DFT results

Task: estimate the PBEsol, Reuss's bound at 300 K result for orthorhombic CsWSbO<sub>6</sub> (Ima2).
Answer: Reuss bulk modulus at 300 K by PBEsol 110 GPa

Q: What does r2SCAN+rVV10 give for orthorhombic NaVBr<sub>3</sub> (Cmcm)?
A: The density is 3.65 g/cm³ and the cohesive energy is 3.46 eV/atom.

Q: What does HSE give for LiSiB (F-43m)?
A: The calculated least direct gap is 3.16 eV, the density is 2.47 g/cm³ and the energy above competing phases is 40 meV/atom.

Task: estimate the r2SCAN+U result for monoclinic NaFe<sub>2</sub>O<sub>3</sub> (Pc).
Answer: density 4.77 g/cm³ and energy above competing phases 16 meV/atom

Q: What does r2SCAN+D4 give for orthorhombic PCl<sub>9</sub> (Imm2)?
A: The energy of formation is -0.55 eV/atom.

Q: What does r2SCAN+U+rVV10 give for Cs2HgCrCl6 (I4/mmm)?
A: The energy of formation is -1.63 eV/atom.

Q: What does r²SCAN give for rhombohedral Ca<sub>3</sub>FeRhO<sub>6</sub> (R-3c)?
A: The net moment is 0.00 μB/atom.

Q: What does r²SCAN give for tetragonal YHg<sub>2</sub> (I4/mmm)?
A: The largest atomic moment is 0.15 μB, the magnetisation is 0.04 T, the size of the spin polarisation at Fermi level is 22 % and the lead of parallel spins over the best other order is 12.8 meV per magnetic atom.

Q: What does GGA-PBE give for tetragonal Mn<sub>3</sub>Pt<sub>4</sub>Ga (P4/mmm)?
A: The volume is 14.7 Å³/atom.

Q: What does r2SCAN+U give for orthorhombic cobalt trifluoride (CoF<sub>3</sub>) (Cmmm)?
A: The volume is 13.7 Å³/atom.
Experiment gives CoF3 (R-3c) a volume of 12.09 Å³/atom (diffraction).

Q: What does r²SCAN give for monoclinic Pd<sub>3</sub>Zn<sub>4</sub> (C2/m)?
A: The volume is 14.0 Å³/atom.

Task: estimate the r2SCAN+rVV10 result for hexagonal tungsten trioxide (WO<sub>3</sub>) (P-62m).
Answer: volume 15.0 Å³/atom
In experiments on WO3 (P21/c), the volume is 13.22 Å³/atom (diffraction).